When a neutral Li interstitial in ScBi2AlO6 in R3 (40-atom cell, from the pure elements) is calculated with vdW-DF-cx (remark: doubtful: it includes the strain energy of another functional's geometry), the formation energy is 1.37 eV.
When ordered PdGe0.5Si0.5 in P21/m, #11 is calculated with DFT (PBEsol), the average DOS within approximately ±0.4 eV of the Fermi level is 0.268 states/eV per atom, the G_VRH is 58.70 GPa and the isotropic Young's modulus in the Voigt–Reuss–Hill (VRH) scheme is 156.5 GPa.
We ran WC on cubic perovskite KBiO3 and found that its volume per atom is 15.8 Å3/atom.
We ran DFT (PBEsol) on the (001) surface plane of ruthenarsenite (RuAs) (9.5 Å film) and found that its surface energy is 1.67 J/m2.
We ran DFT (PBE) on the (11-20) surface plane of ordered Rb0.5K0.5H in R-3m, #166 (4.1 Å film) and found that its vertical distance between the film's topmost and bottommost nuclei is 2.083 angstrom and its shortest interatomic distance is 2.583 angstrom.
We ran PET-MAD-S 1.6 (machine-learned potential) on the (10-10) surface plane of WZ InAs (14.9 Å film) and found that its surface energy is 0.50 J/m2. As measured, InAs (F-43m) has a surface energy of 0.43 J/m² (single crystal, (110) face, indentation).
We ran DFT (r2SCAN) on a neutral Al-site vacancy (V_Al) (site 3 of 3) in Al6P5N in P31m, #157 (36-atom cell, from the pure elements) and found that its formation energy is 5.05 eV.
When Mg4S2TeSe in Pm, #6 is calculated with DFT (PBEsol), the mass density is 2.959 g cm⁻³, the mean nearest-neighbor separation is 2.502 angstrom, the unit-cell edge length a is 6.751 angstrom, the b is 4.204 angstrom, the c-axis length is 14.55 angstrom and the β angle of the conventional unit cell is 90.04 degrees.
When the (11-20) surface plane of ordered Cd0.5Zn0.5Te in P3m1, #156 (6.6 Å film) is calculated with HSE06@PBE, the valence band maximum below the vacuum level is 5.93 eV.
When a neutral Ta vacancy (site 2 of 2) in Ta2WMoP4 in Amm2 (24-atom cell, from the pure elements) is calculated with DFT (PBEsol), the formation energy is 3.51 eV.
We ran DFT (r2SCAN) on the (11-20) surface of MnSb in P63/mmc (8.0 Å film) and found that its calculated band gap is 0.00 eV.
We ran MEAM (force field) on the (001) surface plane of MoPt2-type VPt2 (12.6 Å film) and found that its surface energy is 2.91 J/m2.
We ran DFT-LDA on the (11-20) surface plane of InGaPSb in P3m1, #156 (8.4 Å film) and found that its CBM depth below vacuum is 4.05 eV.
We ran DFT-LDA on the (11-20) surface plane of ordered Sn0.5Ge0.5 in R-3m, #166 (8.6 Å film, hydrogen-capped) and found that its valence band maximum below the vacuum level is 4.61 eV.
We ran PET-MAD-S 1.6 (machine-learned potential) on AuAg9In2 in Cmmm, #65 and found that its volume per atom is 18.1 Å3/atom.
When a sheet of BC8 (close pair) is calculated with RPBE (remark: doubtful: it includes the strain energy of another functional's geometry), the defect–defect interaction energy (negative if attractive) is 1.024 eV.
When the (10-10) surface plane of Ti2Ga in P63/mmc, #194 (15.5 Å film) is calculated with DFT (r2SCAN), the average DOS within approximately ±0.2 eV of the Fermi level is 1.271 states/eV per atom.
We ran DFT (PBEsol) on the (111) surface plane of L12 PtCu3 (10.8 Å film) (remark: doubtful: it includes the strain energy of another functional's geometry) and found that its surface energy is 1.72 J/m2.
We ran rev-vdW-DF2 on neutral antisite W on the Se sublattice (W_Se) in WSSe in P-6m2, #187 (24-atom cell) (remark: doubtful: the moment doesn't fit the electron count, so bands are partly filled on this k-mesh) and found that its total magnetic moment per cell is 1.604 Bohr magnetons and its maximum atom-resolved spin moment is 0.890 Bohr magnetons.
When Si-site Ge (Ge_Si) in SiO2 in C2/c, #15 (1 in 12) is calculated with DFT (PBE) (remark: doubtful: it includes the strain energy of another functional's geometry), the substitution energy E_sub is 3.78 eV.
We ran HSE03 on K-site Sr (Sr_K) (4-fold site) in K3TaO8 in I-42m, #121 (1 in 6) and found that its calculated largest eigenvalue gap in the neighborhood of the Fermi level is 3.130 eV, its calculated occupied-unoccupied gap is 0.000 eV, its total magnetic moment per cell is 1 Bohr magnetons and its maximum atom-resolved spin moment is 0.122 Bohr magnetons.
When the (010) surface plane of B3N2P in Cm, #8 (8.0 Å film) is calculated with DFT (PBE), the surface energy is 1.48 J/m2.
We ran MACE-MPA-0+D3(BJ) (machine-learned potential) on the (001) surface plane of ZrSnO4 in I41/amd, #141 (3.4 Å film) and found that its surface energy is 1.60 J/m2.
When Si3Ge2Sn in P3m1, #156 is calculated with DFT (PBE), the G_VRH is 43.68 GPa, the isotropic Young's modulus in the Voigt–Reuss–Hill (VRH) scheme is 107.2 GPa, the stiffness matrix element C11 is 125.0 GPa, the stiffness matrix element C12 is 37.29 GPa, the stiffness matrix element C13 is 29.92 GPa and the stiffness matrix element C33 is 145.3 GPa.
We ran DFT (PBE) on a neutral Al vacancy in LaAlSi in I41md (30-atom cell) and found that its avg. 1NN radial relaxation around the defect (+ outward, − inward) is -0.026 angstrom and its largest host-atom relaxation distance is 0.072 angstrom.
We ran HSE06@PBE on Li2Sr2CTe in Pmn21 and found that its calculated smallest valence-to-conduction band gap at the same k-point is 1.182 eV.
We ran AM05 on LiMgOs2O6 in R32, #155 and found that its heat of formation is -1.38 eV atom⁻¹.
When the (110) surface of L10 FePt in P4/mmm (11.4 Å film) is calculated with DFT (PBEsol), the maximum atom-resolved spin moment is 3.055 Bohr magnetons.
We ran DFT (PBEsol) on Ag-site Cd (Cd_Ag) (site 1 of 2) in Ag3Cu3Sn2 in Pmm2, #25 (under -0.75% of biaxial strain in the (100) plane (on the ordered crystal's own axes), 16.7% Cd) and found that its average DOS within approximately ±0.4 eV of the Fermi level is 0.249 states/eV per atom.
We ran DFT (PBE) on the (11-20) surface plane of VN in P63/mmc, #194 (5.5 Å film) and found that its average DOS within approximately ±0.2 eV of the Fermi level is 0.621 states/eV per atom.
We ran PBE+D3(BJ) on the (10-10) surface plane of Li5Al4 in P-3m1, #164 (15.4 Å film) and found that its work function is 3.39 eV.
When the (110) surface plane of GaSb (6.6 Å film) is calculated with hybrid DFT (HSE06), the calculated band gap is 0.60 eV. When bulk GaSb (zincblende, F-43m) is measured, the band gap is 0.81 eV (4 K).